Simulation summary

Within r²SCAN, L12 MnZn₃ is found to have a cell volume per atom of 13.8 Å3/atom. In the lab, it shows a volume of 14.38 Å³/atom (diffraction).
Pb24NiSn7Te32 (R3m) was studied in r2SCAN+rVV10, where its cell volume per atom equals 33.7 Å3/atom.